First-principles data

PBE gives elpasolite Cs2LiYCl6 (space group Fm-3m) (-1% biaxial strain in the (110) plane) a volume per atom of 30 Å3/atom. Experiment gives unstrained Cs2LiYCl6 (Fm-3m) a volume of 28.82 Å³/atom (diffraction).

PET-MAD-S 1.6 (machine-learned potential) predicts that ordered Ta<sub>0.25</sub>Nb<sub>0.75</sub>Sb (space group Pmm2, orthorhombic) has a minimum optical phonon frequency ω<sub>min</sub> at the Γ point (imaginary modes negative) of 42.15 cm-1.

PET-OMAD-S (machine-learned potential) gives Ba<sub>3</sub>B<sub>6</sub>Ge<sub>2</sub>O<sub>16</sub> (space group P-1, triclinic) ((001) plane strained biaxially by +2%, remaining dimensions unchanged) an E(ε) − E(0) of 5.095 meV atom⁻¹ and an average in-plane stress (σ<sub>xx</sub> + σ<sub>yy</sub>)/2 (tensile > 0) of 3.055 GPa.

PET-OMAD-S (machine-learned potential) gives GaNbC<sub>2</sub> (space group P3m1, trigonal) a volume per atom of 13 Å3/atom.

PBE+U predicts that LiCoMn<sub>3</sub>O<sub>8</sub> (space group R-3m, rhombohedral) has a volume per atom of 11 Å3/atom.

PBEsol gives Sn2GeSiO8 (space group Cmmm) (remark: without LO-TO splitting) a highest phonon wavenumber at q = 0 (without LO–TO splitting) of 801 cm-1.

LDA gives LuBiTi<sub>2</sub>O<sub>6</sub> (space group P4/mmm, tetragonal) (under 2 GPa pressure) a cell length a of 3.805 angstrom, a length of lattice vector c of 7.793 angstrom, a ρ<sub>calc</sub> of 8.471 g/cm³, a mean nearest-neighbor separation of 2.052 angstrom, a shortest O nearest-neighbour distance of 1.876 angstrom and a distance from O to its farthest first-shell neighbor of 2.021 angstrom.

MACE-MPA-0 (machine-learned potential) predicts that SrBaZr<sub>2</sub>O<sub>6</sub> (space group Pmm2, orthorhombic) has an E<sub>form</sub> of -3.4 eV per atom.